r2SCAN predicts that the neutral point defect V(Pb) in Pb₂RbBr₅ (I4/mcm, #140) (32 atoms per supercell) has an average outward breathing displacement of the defect's nearest neighbours of 0.237 Å and a maximum host-atom displacement of 1.907 Å.
HSE06 gives A15 PdV₃ an electronic density of states near the Fermi level (within about 0.4 eV) of 0.901 states/eV per atom.
PBEsol predicts that a 2D slab of WUO₄F₄ has an IP of 7.93 eV.
r2SCAN+D4 predicts that a neutral La-on-Li antisite (site 2 of 3) in Li3LaAt6 (C2) (30-atom cell) has a net spin magnetization integrated over the cell of 2 μ_B and a largest on-site spin moment of 0.555 μ_B.
HSE06 gives the neutral point defect As(In) (site 2 of 5) in GaIn₅As₃Sb₃ (Cm, #8) (36 atoms per supercell) a calculated highest occupied to lowest unoccupied eigenvalue gap of 0.000 eV.
PBEsol predicts that LuYCsBr₇ (Amm2, #38) has a ΔE_f of -2.00 eV/atom.
rVV10 gives a 2D slab of SbGaTe₃ (P2₁/m, #11) (1 ML) an electron affinity of 4.81 eV.
r2SCAN predicts that In₃Ni₂ (P3̄m1, #164) has a ΔE_f of -0.22 eV/atom. Experimentally, it has a formation enthalpy of -104 kJ/mol (at 298 K).
PBEsol gives Si3GeO8 (P-4) a median optical excitation energy of 11.99 eV and a formation energy referenced to the I4̄2d phases of SiO₂ and GeO₂ of 10.55 meV/atom.
PBEsol gives TiHf₂N₂O₃ (Amm2, #38) a calculated widest band gap in the vicinity of the Fermi level of 1.963 eV and a calculated highest occupied to lowest unoccupied eigenvalue gap of 1.963 eV.
HSE06 predicts that a neutral Mn vacancy in BaCaMn2O5 (P4/mmm) (36-atom cell, from the pure elements) (remark: not the ground state; doubtful: it includes the strain energy of another functional's geometry) has a formation energy of 5.06 eV.
r2SCAN predicts that a (010)-oriented surface of MoW₂ (Cmcm, #63) (13.3 Å thick layer) has a workfunction of 4.73 eV.
r2SCAN+rVV10 gives the (100) surface of Sr4CaS5 (I4/mmm) (6.3 Å film) a surface energy per unit area of 1.10 J m⁻².
r2SCAN+SOC gives Li substituting for Au in Ti4AuC2As (P-6m2) (1 in 4) an electronic density of states near the Fermi level (within about 0.4 eV) of 0.622 states/eV per atom.
r2SCAN predicts that the point defect Lu(Zr) (site 2 of 2) in WNb₂Zr₂C₅ (Cm, #8) (substituted fraction x = 1/6) has a cell parameter a of 5.564 Å, a unit cell dimension b of 3.214 Å, a c-axis lattice parameter of 13.26 Å, an average distance from the dopant site to its 6 nearest neighbors of 2.352 Å and a volume change per atom of 0.390 %.
HSE06 gives HfZr2Ti5N4 (Pmm2) an electronic density of states near the Fermi level (within about 0.4 eV) of 0.360 states/eV per atom.
optB88-vdW gives Ir substituting for Bi (site 2 of 2) in GeBi4Te7 (P-3m1) (1 in 12) a substitutional energy of 1.25 eV.
LDA predicts that Ta4Pt4AlIn3 (P-43m) has a calculated band gap E_g of 0.86 eV.
PBEsol+DMFT predicts that AuNi₂CoN (P2/m, #10) has a largest long-lived d-shell local moment in the paramagnetic state of 1.176 μ_B and a largest unscreened (instantaneous) d-shell local moment of 1.679 μ_B.
r2SCAN predicts that Ge substituting for Ga in Ir2ZnGa (Fm-3m) (1 in 8) has a substitutional energy of 0.38 eV.
r2SCAN+rVV10 predicts that Ca2Cu2Sn (C2/c) has a mean atomic volume of 21.6 Å3/atom.
PBEsol predicts that As substituting for Ge (3-fold site) in La2Pt2Ge3 (P21/m) (1 in 12) has an electronic density of states near the Fermi level (within about 0.4 eV) of 0.406 states/eV per atom.
r2SCAN gives the point defect Lu(Sr) in double perovskite strontium aluminum tantalate (Fm3̄m, #225) (substituted fraction x = 1/8) (remark: doubtful: the result may have an error that comes from the set-up or the analysis) an average distance from the dopant site to its 12 nearest neighbors of 2.670 Å.
r2SCAN+rVV10 gives a (010)-oriented surface of SnBi₂FeO₆ (P2₁/c, #14) (9.0 Å thick layer) a net magnetic moment μ of 0.40 μB/atom.
HSE06 gives Sn₃Pb₃S₂Se₄ (P3̄m1, #164) (remark: doubtful: it includes the strain energy of another functional's geometry) a ΔE_f of -0.49 eV/atom.
PBEsol predicts that ZnPt₇Si₂ (I4/mmm, #139) has a compression modulus of 234 GPa.
PBEsol gives a (100)-oriented surface of BiBaLi (P4/nmm, #129) (12.4 Å thick layer) an average nearest-neighbor distance of 3.002 Å, a separation of the film's two opposite outermost atomic planes of 12.11 Å and a shortest interatomic contact of 2.708 Å.
LDA predicts that a (110)-oriented surface of AlIrZrMg (F4̄3m, #216) (11.3 Å thick layer) has a workfunction of 3.94 eV.
r2SCAN-L gives a neutral Pd-on-W antisite in Mg2WPd9 (P4/mmm) (48-atom cell) an electronic density of states near the Fermi level (within about 0.4 eV) of 0.786 states/eV per atom.
HSE06 gives CuCo₃Nb₂ (Ama2, #40) an electronic density of states near the Fermi level (within about 0.4 eV) of 0.498 states/eV per atom, a spin polarisation in the vicinity of the Fermi level of 1.42 % and a largest on-site spin moment of 2.113 μ_B.
r2SCAN predicts that a (001)-oriented surface of RhTi₂Si₂ (C2/m, #12) (7.9 Å thick layer) has an average nearest-neighbor distance of 2.454 Å, a separation of the film's two opposite outermost atomic planes of 6.362 Å and a shortest interatomic contact of 2.268 Å.
r2SCAN predicts that the point defect As(S) in a sheet of TiHf₂S₂Se₄ (substituted fraction x = 1/6) has a cell parameter a of 3.663 Å, a unit cell dimension b of 18.97 Å, an out-of-plane distance between the outermost atoms of 3.230 Å, an average distance from the dopant site to its 3 nearest neighbors of 2.657 Å and a relative change in area per atom of -0.678 %.